First-principles data

DFT (LDA) predicts that γ-gallium monoselenide has an atomic volume of 23 Å³ per atom. When GaSe (P63/mmc) is measured, the volume is 24.24 Å³/atom (diffraction). MACE-MPA-0 (machine-learned potential) gives HfZrO4 (Pban) an atomic volume of 12 Å³ per atom. r2SCAN+D3(BJ) gives NbWSe4 (Cm, no. 8) an atomic volume of 21 Å³ per atom. PET-OMAD-S+D3(BJ) (machine-learned potential) predicts that Sn2S3Se (R-3m) has an atomic volume of 22 Å³ per atom. DFT-PBE gives PbHg2Zn3Se6 (Cm, no. 8) an atomic volume of 28 Å³ per atom. DFT-PBE predicts that scheelite hafnium germanate has an atomic volume of 11 Å³ per atom. In experiments on HfGeO4 (I41/a), the volume is 10.34 Å³/atom (diffraction). r2SCAN+D3(BJ) gives TiPtSe2Te2 (Cm, no. 8) an atomic volume of 24 Å³ per atom. MACE-MPA-0 (machine-learned potential) gives ordered Sc0.5Al0.5N (P4/mmm, no. 123) an atomic volume of 10 Å³ per atom. PBE+D3(BJ) gives 2H-vanadium(IV) sulfide (P63/mmc, no. 194) an atomic volume of 17 Å³ per atom. PBEsol+D3 predicts that Al2AsP (P-4m2) has an atomic volume of 22 Å³ per atom. SevenNet-0 (machine-learned potential) predicts that PdTe2 (P-3m1) has an atomic volume of 26 Å³ per atom. When it is measured, the volume is 23.90 Å³/atom (113 K, diffraction). DFT-PBEsol gives ordered Sn0.25Ge0.25Si0.5O2 (P1, no. 1) an atomic volume of 15 Å³ per atom. DFT-PBE gives PdNiGeSi (Pmc21, no. 26) an atomic volume of 14 Å³ per atom. PET-OMAD-S (machine-learned potential) predicts that InGa2ScN4 (P3m1) has an atomic volume of 13 Å³ per atom. DFT-PBE predicts that CSi5 (C2/m, no. 12) has an atomic volume of 17 Å³ per atom. DFT-PBE predicts that CsGaS2-mC16 has an atomic volume of 33 Å³ per atom. In experiments on it, the volume is 30.83 Å³/atom (diffraction).